Computed values

At the hybrid DFT (HSE06) level, intermetallic YCo2Sn (#225) shows a density of states within about 0.2 eV of the Fermi level of 0.350 states/eV per atom, a spin polarisation near the Fermi level of -54.11 % and a largest spin moment on one atom of 1.863 μB.
According to DFT (r2SCAN), YSi2TaSe8 (I-4m2) has a volume of 25.2 Å³ per atom.
At the r2SCAN+rVV10 level, intermetallic MgScIrNi (#216) shows a formation energy of -0.57 eV per atom.
At the DFT (r2SCAN) level, rocksalt ZrN (#225) shows a lattice constant a of 4.586 Å, a density of 7.246 g/cm³, a mean distance to the nearest neighbour of 2.293 Å, a shortest distance from Zr to its first shell of neighbours of 2.293 Å and a longest distance from Zr to its first shell of neighbours of 2.293 Å. When it is measured, a = 4.567 Å (NaCl type) and the density is 7.349 g/cm³ (NaCl type, X-ray density).
According to DFT (r2SCAN), HfSc3Sb2C2 (#156) has a volume of 17.8 Å³ per atom.
According to optB86b-vdW, the indium gallium selenide In3GaSe4 (#63) (remark: doubtful: it includes the strain energy of another functional's geometry) has a formation energy of -0.46 eV per atom.
At the r2SCAN+D3(BJ) level, the barium bismuth oxide BaBi2O4 (#12) ((100) plane strained biaxially by +1.2%) shows a lowest optical phonon at the zone centre (negative if imaginary) of 36.67 cm⁻¹.
At the DD-RSH-CAM+SOC level, Lu2Si2O7 (C2/m) (-3% biaxial strain in the (100) plane) shows a calculated smallest direct gap of 8.572 eV. Experiment gives unstrained Lu2Si2O7 (C2/m) an optical gap of 7.15 eV (10 K, exciton peak in synchrotron VUV luminescence excitation).
According to DFT-PBEsol, Mn5S2Te3 (#160) (constrained to the Zn5S2Te3 lattice) has a net magnetic moment of 2.23 μB per atom.
At the SevenNet-l3i5 (machine-learned potential) level, NiAs-type MgTe shows a volume of 26.7 Å³ per atom. As measured, MgTe (P63mc) has a volume of 33.00 Å³/atom (diffraction).
According to DFT-PBEsol, AlB4N5 (#82) has a lowest optical phonon at the zone centre (negative if imaginary) of 450.9 cm⁻¹, a mean electronic relative permittivity of 4.737, a mean lattice thermal conductivity at 300 K of 180.8 W/(m K), a lattice thermal conductivity across the c axis at 300 K of 180.7 W/(m K), a lattice thermal conductivity along the c axis at 300 K of 181.2 W/(m K) and a mean lattice thermal conductivity at 300 K with a single isotope of each element of 195.2 W/(m K).
At the GFN1-xTB (tight binding) level, Rh7Ga (Fm-3m) (+1.6% uniaxial strain along [001]) shows an energy relative to the unstrained cell of 2.264 meV/atom and a uniaxial stress, positive in tension of 2.806 GPa.
According to PET-MAD-S 1.6 (machine-learned potential), Pt2Sn2S6TeSe (#8) (remark: doubtful: it includes the strain energy of another functional's geometry) has an energy of mixing from SnPtS3Se and SnPtS3Te in the P3m1 structure of -1.517 meV/atom.
At the AM05 level, the calcium cadmium oxide Ca2CdO3 (#71) (remark: doubtful) shows a mean electronic relative permittivity of 4.868 and a long-wavelength refractive index (mean over directions) of 2.206.
According to hybrid DFT (HSE06), intermetallic Ru5Al3 (#187) has a density of states within about 0.2 eV of the Fermi level of 0.459 states/eV per atom.
According to DFT (r2SCAN), AgZr3 (I4/mmm) has a density of 7.441 g/cm³, a mean distance to the nearest neighbour of 3.044 Å, a lattice constant a of 4.305 Å, a lattice constant c of 9.190 Å and a mean distance from the Ag site to its 12 nearest neighbours of 3.113 Å.
According to hybrid DFT (HSE06), NaO3At (#161) has a highest zone-centre vibration of the computed cell of 748.1 cm⁻¹.
According to HISS, the indium aluminum phosphide In3Al2P5 (#119) ((001) plane strained biaxially by -2%) has a calculated smallest direct gap of 2.407 eV. Experimentally, In3Al2P5 (alloy, P63mc) has a band gap of 2.23 eV (nanostructure, 300 K, photoluminescence).
According to DFT (r2SCAN), the cesium indium hydride CsInH4 (#216) has a hole mass (harmonic mean over directions) of 1.246 m_e.
According to HSE12, the copper zirconium phosphide Cu2ZrP2 (#164) (constrained to the Cu2ZrAs2 lattice) has a lowest optical phonon at the zone centre (negative if imaginary) of 86.35 cm⁻¹.
According to GFN1-xTB (tight binding), InAlPAs (R3m) (-0.5% biaxial strain in the (0001) plane) has a volume of 23.5 Å³ per atom.
According to hybrid DFT (HSE06), InB3N4 (Cm) has a calculated band gap of 1.88 eV.
According to DFT-PBEsol, Ga2SiSe (#122) (+1% biaxial strain parallel to (100), zero out-of-plane strain) has a lowest optical phonon at the zone centre (negative if imaginary) of 68.66 cm⁻¹.
According to DFT (r2SCAN), the cadmium nickel silicide CdNi2Si2 (#139) has a volume of 14.4 Å³ per atom.